Computed values

- rhombohedral BaIrNiAg in R3m, No. 160: PBEsol (remark: without LO-TO splitting) top zone-centre optical mode 214 cm⁻¹
- 2H-copper aluminum oxide in P6₃/mmc, No. 194: WC (remark: doubtful: it includes the strain energy of another functional's geometry) ΔE_f -2.1 eV per atom
- tetragonal AgInCl₄ in I4̄, No. 82, at 1.5 GPa: PET-MAD-S 1.6+D3(BJ) (machine-learned potential) cell volume per atom 26 Å3/atom
- monoclinic Sn₂Pt₂S₇Te in Cm, No. 8, +3.6% shear strain between [001] and [010]: HSE06 calculated lowest direct band-gap energy E_dir 1.453 eV, strain energy 2.188 meV atom⁻¹, shear stress τ 0.840 GPa
- Ru7Ir in P-6m2: HSEsol+SOC calculated band gap E_g 0.0 eV
- orthorhombic ScNbB₂ in Amm2, No. 38: PBEsol softest optical mode frequency at q = 0 (negative if unstable) 262.6 cm⁻¹, λ_ep 0.453, electronic mean free path at T = 300 K 3.873 nm
- orthorhombic HfTiGe₂O₈ in Cmm2, No. 35: PBEsol ΔE_f -2.5 eV per atom
- Al3N2P in Imm2, +1.6% biaxial strain in the (001) plane: LDA calculated band gap E_g 0.0 eV
- tetragonal MoAl₂Cu in P4/mmm, No. 123: PET-OMat-S (machine-learned potential) (remark: without LO-TO splitting) top zone-centre optical mode 312 cm⁻¹
- Sr2MgSb2 in Cmc21, -2.4% uniaxial strain along [001], other dimensions held: r2SCAN+SOC strain energy 2.420 meV atom⁻¹, uniaxial stress σ (positive in tension) -0.938 GPa
- VWCN in P3m1, +0.8% uniaxial strain along [11-20]: PET-OMat-S (machine-learned potential) strain energy 1.080 meV atom⁻¹, uniaxial stress σ (positive in tension) 4.479 GPa
- monoclinic Al₂B₂AsBi₃ in C2, No. 5, on the lattice of Ga2B2AsBi3: PBEsol softest optical mode frequency at q = 0 (negative if unstable) 54.26 cm⁻¹
- Ga6AsSb5 in Pmm2: PET-MAD-S 1.6 (machine-learned potential) bulk modulus 51 GPa
- orthorhombic La₄Pt₂Cu₅Ag in Fmm2, No. 42: PET-OMat-S (machine-learned potential) Debye characteristic temperature from elastic data 165.1 K
- tetragonal Zn₃TeN₄ in I4̄2m, No. 121: r2SCAN ΔE_f 0.1 eV per atom
- tetragonal CoGa₂ in P4/mmm, No. 123, +1% biaxial strain in the (110) plane: r2SCAN cell volume per atom 15 Å3/atom
- tetragonal TiAgAl₆ in P4/mmm, No. 123: EAM (force field) (remark: doubtful: the cell is unstable against strain in DFT) C44 28.83 GPa, VRH Poisson's ratio 0.358
- orthorhombic Ag₂Al in Cmmm, No. 65: HSE06 (remark: without LO-TO splitting) top zone-centre optical mode 231 cm⁻¹
- tetragonal zinc cyanamide (ZnCN₂) in I4̄2d, No. 122, -0.5% uniaxial strain along [110]: PBEsol softest optical mode frequency at q = 0 (negative if unstable) 55.96 cm⁻¹, average ε_∞ 3.711, polarization-averaged long-wavelength refractive index 1.926
- tetragonal ScY₃Ag₂ in P4/mmm, No. 123, on the lattice of LaY3Ag2: PBEsol (remark: doubtful) intraband plasma energy for polarisation parallel to the c axis 1.692 eV
- cubic magnesium hexafluorotitanate (MgTiF₆) in Fm3̄m, No. 225: LDA (remark: doubtful) hole effective mass (harmonic mean over directions) 2.891 m_0
- TiTaNb2 in Pmmm: r2SCAN+SOC cell volume per atom 18 Å3/atom
- rhombohedral AlB₃P₄ in R3m, No. 160: PBEsol electronic density of states near the Fermi level (within about 0.2 eV) 0.124 states/eV per atom, VRH shear modulus G 74.80 GPa, Young's modulus (Voigt–Reuss–Hill average) 187.0 GPa, C11 221.0 GPa, C12 28.87 GPa, C13 86.02 GPa
- delafossite YCuO2 in R-3m, -1% biaxial strain in the (11-20) plane: WC strain energy 2.566 meV atom⁻¹, mean in-plane stress σ_∥ (positive = tensile) -2.722 GPa
- LuTaO4 in Cmcm: r2SCAN+D3(BJ)-ATM (remark: doubtful) hole effective mass (harmonic mean over directions) 2.303 m_0
- monoclinic VSn₂I₆ in C2/m, No. 12: LDA maximum local spin moment 2.497 Bohr magnetons, hole effective mass (harmonic mean over directions) 0.861 m_0
- tetragonal MgZnO₂ in P4/nmm, No. 129, -3% biaxial strain in the (001) plane: rigid-ion Morse (force field) cell volume per atom 9 Å3/atom
- rhombohedral In₄NAs₃ in R3m, No. 160: PET-OMat-S (machine-learned potential) softest optical mode frequency at q = 0 (negative if unstable) 33.06 cm⁻¹
- 2H-WSe2 in P63/mmc, +3% shear strain between [11-20] and [0001]: HSE06+D3(BJ) calculated lowest direct band-gap energy E_dir 1.944 eV; vs measured: unstrained WSe2 (P63/mmc): smallest direct gap = 1.62 eV (spectroscopic ellipsometry)
- rhombohedral SrMg₂TeO₆ in R3̄, No. 148: MACE-MPA-0+D3(BJ) (machine-learned potential) C44 64.91 GPa, VRH Poisson's ratio 0.271, longitudinal wave velocity of the polycrystalline aggregate 6.967 km s⁻¹, polycrystalline transverse sound velocity 3.906 km s⁻¹, Debye characteristic temperature from elastic data 554.3 K
- hexagonal ZrZn₂ in P6̄2m, No. 189: r2SCAN (remark: doubtful: the average over energy may be far from the value at the Fermi level itself, and can even change the other way) electronic density of states near the Fermi level (within about 0.2 eV) 0.314 states/eV per atom
- orthorhombic Cd₃Zn₂Se₂Te₃ in Imm2, No. 44: SevenNet-0 (machine-learned potential) cell volume per atom 31 Å3/atom